First-principles data

compound	space group	system	measured	functional	remark	result
hexagonal magnesium diboride	-	+4.5% [1-100]/[11-20] shear strain	-	LDA	without LO-TO splitting	highest optical phonon frequency at Γ 708 cm⁻¹
tetragonal MgSiN2 (magnesium silicon nitride)	I-42d	same cell size and shape as CdSiN2	unstrained MgSiN2 (wurtzite-derived orthorhombic, Pna21): highest zone-centre phonon 1026 cm⁻¹ (powder, Raman)	PBEsol	without LO-TO splitting	highest optical phonon frequency at Γ 790 cm⁻¹
orthorhombic HfGe	Pnma	-	-	HSE06	-	formation energy -0.72 eV/atom
cubic MgYPt4	F-43m	same cell size and shape as MgYNi4	-	HSEsol	-	density of states within about 0.2 eV of the Fermi energy 0.308 states/eV per atom
ZrNbGe2Sb2	P4mm	-3% biaxial strain in the (001) plane	-	LDA	-	mean atomic volume 18.6 A^3/atom
ZnAl4Sb4S	R3m	+2.25% shear strain between [0001] and [1-100]	-	PBEsol	-	strain energy 1.059 meV/atom; tangential stress 0.547 GPa
monoclinic NbPd2	C2/m	-	-	r2SCAN	-	mean atomic volume 15.6 A^3/atom
LaInS2	Amm2	-	-	PET-OMAD-S (machine-learned potential)	-	formation energy -1.42 eV/atom
monoclinic CsHF	C2/m	ε_[100] = -0.75%, uniaxial	-	r2SCAN	doubtful	strain energy 0.166 meV/atom; stress along the uniaxial loading direction (positive for tension) -0.309 GPa
orthorhombic Cs2CdTe2	Ibam	-	-	r2SCAN	-	D_calc 4.524 g/cm^3; mean nearest-neighbour distance 3.283 Å; a 8.012 Å; b 15.51 Å; cell parameter along the c axis 7.483 Å; average distance from the Cs site to its 8 nearest neighbors 3.955 Å
tetragonal AgInGeO4	I-4	-	-	r2SCAN+D3(BJ)	doubtful	⟨ε∞⟩ 3.628; n_avg (long-wavelength limit, mean over directions) 1.905
tetragonal IrNiSi4	P4/mmm	-	-	r2SCAN	-	lowest q = 0 optical phonon frequency ν_opt (minus sign if imaginary) 133.0 cm⁻¹